formula & space group & system & experimental value & functional & remark & result \\
\hline
NaBa$_3$N & P6$_3$/mmc & - & - & DFT-PBEsol & - & atomic volume 41.5 Å^3/atom \\
Pd$_2$SeTe & P$\bar{6}$m2 & (0001) biaxial strain, ε = -2% & - & DFT-PBE & - & computed E$_g$ 0.00 eV \\
BaHfO2Cl2 & P4mm & - & - & DFT-PBE & - & computed E$_g$ 2.02 eV \\
La$_2$Zr$_2$O$_7$ pyrochlore & - & - & - & DFT-PBEsol & - & computed E$_g$ 3.90 eV \\
Sn3GeSi2N8 & Pm & -2% biaxial strain in the (001) plane & - & DFT-PBE & - & energy relative to the unstrained structure 8.495 meV/atom; mean in-plane stress σ$_∥$ (positive = tensile) -4.834 GPa \\
HgGeBi2 & P3m1 & on the lattice of HgSiBi2 & - & DFT-r2SCAN & - & computed E$_g$ 0.00 eV \\
α-Ga$_2$O$_3$ & - & +2.4% uniaxial deformation along [11$\bar{2}$0] & Ga2O3 (alpha (corundum, rhombohedral), R-3c): electron mass = 0.316 m_e (film, along c, infrared ellipsometry) & DFT-PBEsol & - & effective mass of electrons 0.22 m₀ \\
PtPd3Ge2Si2 & Pm & at 4 GPa & - & DFT-PBEsol & - & density of states within about 0.2 eV of the Fermi energy 0.234 states/eV per atom \\
Al$_2$PAs & R3m & - & - & DFT-r2SCAN & doubtful: it includes the strain energy of another functional's geometry & formation energy -0.68 eV/atom \\
VWO5 & Pmn21 & - & - & MACE-MPA-0 (machine-learned potential) & - & incompressibility 132 GPa \\
CoNi$_3$Si$_4$ & Pm & - & - & DFT-r2SCAN & - & electronic density of states at the Fermi level N(E$_F$) 0.238 states/eV per atom \\
Zr$_3$GeO$_8$ & Pmmm & - & - & DFT-r2SCAN & - & effective mass of electrons 0.39 m₀ \\
GaIn2P3 & Cmcm & - & - & PET-MAD-S 1.6 (machine-learned potential) & - & formation energy -0.10 eV/atom \\
SiGe & Pmma & (100) biaxial strain, ε = +2.4% & Si0.5Ge0.5 (diamond-type random alloy, Fd-3m): highest zone-centre phonon = 490 cm⁻¹ (film, 300 K, Raman scattering) & DFT (LDA) & without LO-TO splitting & highest-frequency Γ mode without LO–TO splitting 467 cm⁻¹ \\
Zn$_2$NBr & - & 2D sheet, biaxially strained in plane by +2% & - & PET-OMat-S (machine-learned potential) & - & energy relative to the unstrained structure 7.595 meV/atom; mean in-plane stress (σ$_{xx}$ + σ$_{yy}$)/2 (negative in compression) 2.150 N/m \\
GePb$_2$O$_6$ & C222 & - & - & r2SCAN0 & - & computed E$_g$ 3.01 eV \\
Ga$_2$Al$_2$SbPAs$_2$ & Ama2 & - & - & PET-OMat-S (machine-learned potential) & - & formation energy -0.34 eV/atom \\
Ge3Si3N8 & Imm2 & +2.25% uniaxial strain along [100], other dimensions held & - & DFT-PBE & - & effective mass of electrons 0.38 m₀ \\
MnMoN$_2$ & P$\bar{6}$m2 & - & - & DFT-r2SCAN & - & total magnetic moment per atom 0.00 μB per atom \\
CdZn3S4 & P3m1 & - & - & Stillinger-Weber (force field) & - & incompressibility 81 GPa \\
NbTe$_4$ & P4/mcc & - & volume = 27.67 Å³/atom (diffraction) & LAK & - & atomic volume 32.2 Å^3/atom \\
MgZnO$_2$ & Pmn2$_1$ & (001) biaxial strain, ε$_∥$ = +1.6%, ε$_⊥$ = 0 & - & DFT-PBE & - & energy relative to the unstrained structure 5.199 meV/atom; mean in-plane stress σ$_∥$ (positive = tensile) 4.319 GPa \\
WRuO$_4$ & Cmmm & (010) biaxial strain, ε = -2% & - & DFT-PBEsol & - & cell parameter a 6.622 Å; b 6.885 Å; lattice parameter c 2.723 Å; crystal density 9.333 g cm⁻³; average distance from each atom to its closest neighbor 1.935 Å; minimum first-shell distance around Ru 1.969 Å \\
SnWO$_5$ & Pm & - & - & DFT-PBEsol & doubtful: the gap is so narrow that the bands may be inverted & hole effective mass m$_h$* harmonically averaged over directions 2.118 m₀ \\
NbRu & R$\bar{3}$m & - & - & DFT-PBE & doubtful: it includes the strain energy of another functional's geometry & energy relative to the CsCl-type phase 220.1 meV/atom \\
CrSe2 & P-3m1 & - & - & DFT (LDA) & - & density of states within about 0.2 eV of the Fermi energy 0.618 states/eV per atom; mean Fermi speed 3.399 10⁵ m/s; degree of spin polarisation around E$_F$ 74.93 %; largest atomic spin magnetic moment 2.276 μB \\
GaAl$_6$NAs$_6$ & Imm2 & - & - & PBE+D3 & doubtful: it includes the strain energy of another functional's geometry & formation energy -0.45 eV/atom \\
CuS & F$\bar{4}$3m & - & CuS (P63/mmc): volume = 16.96 Å³/atom (295 K, diffraction) & DFT (LDA) & - & atomic volume 16.4 Å^3/atom \\
Sn$_2$OF$_2$ & C2/m & -2.25% uniaxial deformation along [001] & - & rev-vdW-DF2 & - & effective mass of electrons 0.94 m₀ \\
HfMoSe4 & P-6m2 & under 6 GPa & - & vdW-DF & - & electronic density of states at the Fermi level N(E$_F$) 0.150 states/eV per atom \\
Hf2CSi & R-3m & - & - & PET-OMAD-S (machine-learned potential) & - & formation energy -0.81 eV/atom \\
Li$_5$TaO$_5$ & C2/m & - & - & rSCAN & doubtful & hole effective mass m$_h$* harmonically averaged over directions 1.832 m₀ \\